tetragonal MgY₂Ag in #123 was studied in HISS, where its calculated band gap equals 0.0 eV. hexagonal HfPdSi in #187 was studied in DFT-r2SCAN, where its average volume per atom equals 16 Å3/atom. Measurements on HfPdSi (Pnma) find a volume of 16.05 Å³/atom (diffraction). Sc3Tl2InSe6 in C2/m was studied in DFT-r2SCAN, where its ρ equals 6.038 g/cm³, its mean nearest-neighbor separation equals 2.861 angstrom, its unit-cell parameter a equals 6.838 angstrom, its b lattice parameter equals 11.84 angstrom, its c equals 8.021 angstrom and its conventional unit-cell parameter β equals 106.5 deg. Within DFT-r2SCAN, tetragonal Sc₂As in #129 is found to have an ab-plane electron-phonon resistivity at 300 K of 30.52 μΩ-cm, a c-axis ρe-ph at 300 K of 228.1 μΩ-cm, an EPC constant λ of 0.311 and a 300 K electron mean free path of 4.093 nm. tetragonal PbO in #87 was studied in DFT-r2SCAN, where its calculated band gap equals 1.8 eV. Experiment gives PbO (phase not stated) a band gap of 2.0 eV (indirect). Within DFT-PBEsol, MgCdSe2 in R3m (-1.2% uniaxial strain along [0001]) is found to have an E(ε) − E(0) of 0.705 meV per atom and a uniaxial stress σ (positive in tension) of -0.661 GPa. rhombohedral HfGeS₂ in #166 was studied in DFT-r2SCAN, where its lowest zone-center optical phonon frequency (negative if imaginary) equals 45.66 cm-1. monoclinic ordered In₀.₂₅Ga₀.₅Al₀.₂₅P in #12 was studied in DFT-r2SCAN, where its electronic density of states near the Fermi level (within about 0.2 eV) equals 0.298 states/eV per atom. Within PBEsol+U, ZnTe (+1.5% [001]/[110] shear strain) is found to have a lowest zone-center optical phonon frequency (negative if imaginary) of 180.8 cm-1. Within DFT-HSE06, LiNbO3-type ZnGeO₃ (+2% [112̄0] uniaxial strain, lateral dimensions fixed) is found to have a calculated smallest direct gap of 3.435 eV. Within DFT-PBEsol, monoclinic Rb₄HIBr₂ in #10 (remark: doubtful) is found to have an electron band mass of 1.04 m₀. Within HSE06+D3(BJ), trigonal Hf₂TiS₄Se₂ in #156 (fixed Hf₂SnS₄Se₂ cell) is found to have a calculated band gap of 1.0 eV. triclinic ordered Cs₀.₂₅K₀.₇₅HO in #1 was studied in DFT-r2SCAN, where its modulus of rigidity (Hill average) equals 11.10 GPa, its Young's modulus (Voigt–Reuss–Hill average) equals 28.74 GPa, its maximum zone-centre vibrational frequency of the computational cell equals 3647 cm-1, its ΔE_mix vs. Cmc21 CsHO and Cmc21 KHO equals 22.35 meV per atom, its polycrystalline Poisson's ratio ν (Hill average) equals 0.295 and its aggregate compressional wave velocity VP equals 3.622 km s⁻¹. Within HSE06+BSE, cubic ZnTiF₆ in #225 is found to have an EB of the lowest-lying direct exciton of 2.705 eV, a lowest optically allowed excitonic transition energy of 4.600 eV and an index of refraction at 589 nm (excitons included) of 1.606. monoclinic Al₄N₂PSb in #6 (under uniaxial strain of +0.5% in the [001] direction) was studied in MGGAC, where its electronic density of states near the Fermi level (within about 0.2 eV) equals 0.105 states/eV per atom. Within r2SCAN+D3(BJ), triclinic In₆Te₃Se₂S in #1 is found to have an average volume per atom of 30 Å3/atom. Within DFT-r2SCAN, cubic perovskite MgTiO₃ is found to have a maximum zone-centre vibrational frequency of the computational cell of 953.9 cm-1. ZnSiN2 in R3m was studied in r2SCAN+D3(BJ), where its E_f equals -0.7 eV/atom. rhombohedral TiNb₅C₃ in #146 was studied in DFT-HSE06, where its electronic density of states near the Fermi level (within about 0.2 eV) equals 0.428 states/eV per atom. Within DFT (LDA), rhombohedral GaP₃ in #166 is found to have an electronic density of states near the Fermi level (within about 0.2 eV) of 0.156 states/eV per atom. rhombohedral ScAuO₂ in #166 was studied in DFT-PBEsol, where its C13 equals 119.0 GPa, its C33 equals 386.3 GPa, its C44 equals 18.48 GPa and its polycrystalline Poisson's ratio ν (Hill average) equals 0.368. tetragonal Pd₅ZnAs in #123 was studied in vdW-DF3-opt1, where its average volume per atom equals 15 Å3/atom. Within PET-OMat-S+D3(BJ) (machine-learned potential), rhombohedral ordered In₀.₇₅Ga₀.₂₅Se₀.₇₅S₀.₂₅ in #160 (under 2 GPa) (remark: without LO-TO splitting) is found to have an ω_max(Γ) of 278 cm-1. Within DFT-r2SCAN, cubic LiCaIrH₆ in #216 is found to have a lowest zone-center optical phonon frequency (negative if imaginary) of 150.2 cm-1, a direction-averaged optical dielectric constant of 3.882, a direction-averaged n(0) of 1.970 and an optical birefringence (extraordinary minus ordinary) of 0.000. monoclinic Mg₂S₃O in #4 was studied in DFT-r2SCAN, where its lowest zone-center optical phonon frequency (negative if imaginary) equals 107.3 cm-1, its direction-averaged optical dielectric constant equals 5.113 and its direction-averaged n(0) equals 2.261. trigonal Cd₅SnS₄Te₂ in #156 was studied in HISS, where its average volume per atom equals 29 Å3/atom. Within DFT-PBEsol, cubic TaC is found to have an E_f of -0.7 eV/atom. As measured, TaC (Fm-3m) has a formation enthalpy of -143.1 kJ/mol (cubic, 298 K). Within r2SCAN+rVV10, NaIrS2 in R-3m is found to have a calculated smallest direct gap of 1.437 eV. trigonal Cd₂B in #164 was studied in PET-OMat-S (machine-learned potential) (remark: without LO-TO splitting), where its ω_max(Γ) equals 561 cm-1. cubic SrMgTi₂O₆ in #225 was studied in DFT-HSE06 (remark: doubtful: it includes the strain energy of another functional's geometry), where its ΔE_mix vs. Pm3̄m SrTiO₃ and Pm3̄m MgTiO₃ equals 9.134 meV per atom. Within DFT-HSE06, cubic NbFeP in #216 (fixed NbFeAs cell) is found to have a net magnetization of 0.0 μB per atom. Within r2SCAN+D4, CaO (under 12 GPa) (remark: without LO-TO splitting) is found to have an ω_max(Γ) of 348 cm-1. Experimentally, CaO (Fm-3m) at ambient pressure has a highest zone-centre phonon of 295 cm⁻¹ (infrared dielectric response).